First-principles data

[hybrid DFT (HSE06)] Sr₂ZnNpO₆ [C2/m]: calculated lowest direct bandgap = 3.77 eV
[hybrid DFT (HSE06)] Rb₂HCl [R3̄m]: calculated lowest direct bandgap = 4.91 eV, calculated band gap with SOC = 4.52 eV
[hybrid DFT (HSE06)] CrGa3 [P42/mnm]: calculated lowest direct bandgap = 0.85 eV, calculated band gap with SOC = 0.55 eV
[hybrid DFT (HSE06)] Co2Ge3O8 [C2/m]: calculated lowest direct bandgap = 3.76 eV
[hybrid DFT (HSE06)] calcium magnesium silicide (CaMgSi) [P2₁/m]: calculated lowest direct bandgap = 0.46 eV, calculated band gap with SOC = 0.46 eV, calculated minimum direct band gap with spin-orbit coupling = 0.46 eV [measured: CaMgSi (Pnma): band gap = 0.26 eV (photoemission)]
[DFT (r2SCAN)] ErYO₂Se [P3m1] (remark: 4f levels left out): calculated lowest direct bandgap = 2.81 eV
[hybrid DFT (HSE06)] CuMgP₄O₁₂ [C2/c]: calculated lowest direct bandgap = 4.22 eV
[hybrid DFT (HSE06)] Ba₂LaTaO₆ [P2₁/c]: calculated lowest direct bandgap = 5.20 eV, calculated band gap with SOC = 5.08 eV, calculated minimum direct band gap with spin-orbit coupling = 5.18 eV
[hybrid DFT (HSE06)] Na₂LiIrO₄ [P2/m]: calculated lowest direct bandgap = 2.42 eV
[r2SCAN+rVV10] C12H12Br2CdN2 [C2/c]: calculated lowest direct bandgap = 2.80 eV
[hybrid DFT (HSE06)] beta-Cd₂(OH)₃Cl: calculated lowest direct bandgap = 3.77 eV, calculated band gap with SOC = 3.76 eV
[hybrid DFT (HSE06)] KPH₂S₄ [I222]: calculated lowest direct bandgap = 3.86 eV, calculated band gap with SOC = 3.51 eV
[hybrid DFT (HSE06)] Eu2SiTe2S2 [P21/m]: calculated lowest direct bandgap = 1.33 eV
[hybrid DFT (HSE06)] Tl₂MnNp₂Se₆ [C2/m]: calculated lowest direct bandgap = 1.67 eV
[hybrid DFT (HSE06)] MgBe₂Br₆ [C2/c]: calculated lowest direct bandgap = 5.83 eV, calculated band gap with SOC = 5.69 eV
[r2SCAN+rVV10] Sr2MgBiP [Cmc21]: calculated lowest direct bandgap = 1.43 eV, calculated band gap with SOC = 0.77 eV
[hybrid DFT (HSE06)] LiBa2PtO6 [Fm-3m]: calculated lowest direct bandgap = 0.74 eV
[hybrid DFT (HSE06)] C₃₂H₃₆N₂ [P1̄]: calculated lowest direct bandgap = 2.43 eV, calculated band gap with SOC = 2.13 eV
[r2SCAN+rVV10] rhenium nitride tetrachloride (ReNCl₄) [I4]: calculated lowest direct bandgap = 1.37 eV, calculated band gap with SOC = 1.13 eV
[hybrid DFT (HSE06)] CmP₃O₉·3H₂O [P6̄]: calculated lowest direct bandgap = 7.30 eV, calculated band gap with SOC = 6.01 eV
[hybrid DFT (HSE06)] C₅H₉LuN₂O₈ [C222₁]: calculated lowest direct bandgap = 6.38 eV, calculated band gap with SOC = 6.28 eV
[hybrid DFT (HSE06)] C₁₇H₁₈N₂O₂ [P1̄]: calculated lowest direct bandgap = 3.39 eV, calculated band gap with SOC = 3.39 eV
[DFT (r2SCAN)] Ba2PuO6 [C2/m]: calculated lowest direct bandgap = 0.11 eV, calculated band gap with SOC = 0.07 eV
[hybrid DFT (HSE06)] LaGdCu₂O₂S₂ [P4mm]: calculated lowest direct bandgap = 2.75 eV
[r2SCAN+U] V₁₂O₂₉ [P1̄]: calculated lowest direct bandgap = 0.42 eV
[hybrid DFT (HSE06)] CsLiCeTe₃ [P2₁/m]: calculated lowest direct bandgap = 1.41 eV, calculated band gap with SOC = 1.02 eV, calculated minimum direct band gap with spin-orbit coupling = 1.08 eV
[hybrid DFT (HSE06)] MgMn(CO3)2 [R-3]: calculated lowest direct bandgap = 5.73 eV
[r2SCAN+rVV10] Sc2I3Br [C2/m]: calculated lowest direct bandgap = 0.37 eV, calculated band gap with SOC = 0.21 eV
[hybrid DFT (HSE06)] K2NiCr2Se6 [C2/m]: calculated lowest direct bandgap = 0.95 eV
[hybrid DFT (HSE06)] Cs₂Li₂GeO₄ [P1̄]: calculated lowest direct bandgap = 5.42 eV, calculated band gap with SOC = 5.32 eV
[hybrid DFT (HSE06)] C10H9Cl2N3Zn [P-1]: calculated lowest direct bandgap = 3.93 eV, calculated band gap with SOC = 3.89 eV
[hybrid DFT (HSE06)] zirconium dichloride (ZrCl₂) [P1̄]: calculated lowest direct bandgap = 1.02 eV